DFT results

[GLLB-SC] orthorhombic InKO6Te2 (space group Pnma), using the r²SCAN-relaxed structure: calculated E_g (direct) = 4.94 eV
[r2SCAN0] CaGeO3 perovskite (space group Pnma): calculated E_g (direct) = 5.38 eV
[r2SCANh] EuMg2Sb2 (space group P-3m1), on the r2SCAN+rVV10 structure: calculated E_g (direct) = 1.23 eV
[HSE06+D3] Li3N (space group P6/mmm): calculated E_g (direct) = 2.54 eV
[MS2] cubic nickel disulfide: calculated E_g (direct) = 1.31 eV
[RPBE] alpha-Sr3(PO4)2 (space group R-3m): calculated E_g (direct) = 5.50 eV
[HSE06+D3] monoclinic InKSe2 (space group C2/c) (remark: it relaxed far from the starting structure): calculated E_g (direct) = 2.53 eV [experiment: InKSe2 (C2/c): optical gap 2.71 eV (at an unstated temperature, from a Tauc plot of absorption, on a film)]
[r2SCAN0] ThOSe (space group P4/nmm): calculated E_g (direct) = 2.56 eV [experiment: band gap 1.65 eV (single crystal, single-crystal optical absorption)]